Simulation summary

Within HSE, A15 Nb3Si in Pm-3n (+0.5% uniaxial strain along [110]) (remark: doubtful: the cells may differ in a second way, such as a distortion that only some of them made, so their differences needn't come from the stated change) is found to have a mean atomic volume of 16.4 Å³/atom. In the lab, unstrained Nb3Si (Pm-3m) shows a volume of 18.79 Å³/atom (diffraction). Within PET-OMat-S (machine-learned potential), AlB<sub>3</sub>N<sub>4</sub> in P-43m, cubic is found to have a mean atomic volume of 7.1 Å³/atom. K<sub>2</sub>CdO<sub>2</sub> in I4/mmm, tetragonal was studied in HSE06+BSE, where its electron–hole binding energy of the lowest direct excitonic state equals 1.380 eV and its lowest bright exciton energy equals 2.323 eV. γ-GaSe in R3m (+1.5% shear strain between [11-20] and [1-100]) was studied in evGW@r²SCAN, where its computed bandgap equals 2.37 eV. Experiment gives unstrained GaSe (R3m) a band gap of 2.0 eV.